{"formula": "WNi6In", "sg": "P-3m1", "xc": "r²SCAN", "energy of formation [eV/atom]": -0.03}
{"formula": "ordered CdTe0.25Se0.75", "sg": "I-42m", "xc": "r²SCAN", "energy of formation [eV/atom]": -0.71}
{"formula": "Mn5Si3", "sg": "P6_3/mcm", "expt.": "formation enthalpy -242 kJ/mol (298 K)", "xc": "HSE06", "energy of formation [eV/atom]": -0.12}
{"formula": "ZrNiSi", "sg": "F-43m", "xc": "r²SCAN", "energy of formation [eV/atom]": -0.88}
{"formula": "Mg7Be15In2Te24", "sg": "P1", "xc": "HSEsol", "energy of formation [eV/atom]": -0.55}
{"formula": "Sr3Tl2O4", "sg": "P-3m1", "xc": "r²SCAN+rVV10", "energy of formation [eV/atom]": -2.27}
{"formula": "YLuO3", "sg": "R-3", "xc": "HSE06+D3", "energy of formation [eV/atom]": -3.75}
{"formula": "Sn5InFe5MnSc", "sg": "Cmmm", "xc": "r²SCAN", "energy of formation [eV/atom]": -0.10}
{"formula": "CsRh4GeSiAs", "sg": "P4/nmm", "xc": "r²SCAN", "energy of formation [eV/atom]": -0.64}
{"formula": "NiHfW3O12", "sg": "R-3", "xc": "HSE06", "energy of formation [eV/atom]": -2.33}
{"formula": "Lu3Bi2O5Cl5", "sg": "P21/m", "xc": "PBE0", "energy of formation [eV/atom]": -2.40}
{"formula": "W7TaTiCsSi18N36", "sg": "P-6m2", "xc": "r²SCAN", "energy of formation [eV/atom]": -1.14}
{"formula": "Bi4Sn2Ti12KSb8", "sg": "P6/mmm", "xc": "r²SCAN", "energy of formation [eV/atom]": -0.44}
{"formula": "ThSb3N", "sg": "P2_1/m", "xc": "r²SCAN+rVV10", "energy of formation [eV/atom]": -0.83}
{"formula": "LiSn2O6H3", "sg": "Pnma", "xc": "r²SCAN+rVV10", "energy of formation [eV/atom]": -1.67}
{"formula": "Hf2O3Se", "sg": "P4/nmm", "xc": "r²SCAN+rVV10", "energy of formation [eV/atom]": -3.21}
{"formula": "MgPbGeS4", "sg": "I-4", "xc": "r²SCAN", "energy of formation [eV/atom]": -0.81}
{"formula": "nickel orthotellurate", "sg": "R3", "expt.": "formation enthalpy -1265 kJ/mol (powder, 298 K, transpiration vapour pressure)", "xc": "HSE06", "energy of formation [eV/atom]": -1.32}
{"formula": "InAu2Sc", "sg": "P2/m", "xc": "r²SCAN", "energy of formation [eV/atom]": -0.62}
{"formula": "La3Sb5O12", "sg": "I-43m", "xc": "HSE06", "energy of formation [eV/atom]": -2.23}
{"formula": "InVO4", "sg": "P-1", "xc": "r²SCAN+rVV10", "energy of formation [eV/atom]": -2.28}
{"formula": "Ce6SrO12", "sg": "R-3", "xc": "r²SCAN", "energy of formation [eV/atom]": -3.64}
{"formula": "ZnTb2S4", "sg": "Pnma", "xc": "r²SCAN", "energy of formation [eV/atom]": -1.98}
{"formula": "Be13C5N2", "sg": "Pnma", "xc": "r²SCAN", "energy of formation [eV/atom]": -0.47}
{"formula": "TcPtP8F24", "sg": "P-43m", "xc": "r²SCAN", "energy of formation [eV/atom]": -2.40}
{"formula": "molybdenum(III) oxide", "sg": "Ia-3", "xc": "r²SCAN+U", "energy of formation [eV/atom]": -1.84}
{"formula": "Ti4LaSr3O12", "sg": "Im-3", "xc": "r²SCAN", "energy of formation [eV/atom]": -3.49}
{"formula": "Sn2Ca6O", "sg": "Fm-3m", "xc": "r²SCAN", "energy of formation [eV/atom]": -1.23}
{"formula": "Tc2V3", "sg": "I4/mmm", "xc": "r²SCAN", "energy of formation [eV/atom]": -0.42}
{"formula": "Hf2GeO5", "sg": "P2_1/c", "xc": "HSE06", "energy of formation [eV/atom]": -3.00}
{"formula": "Pd2LaSb2", "sg": "P4/nmm", "xc": "r²SCAN", "energy of formation [eV/atom]": -0.95}
{"formula": "Co3NaO6", "sg": "C2/m", "xc": "PBEsol", "energy of formation [eV/atom]": -1.24}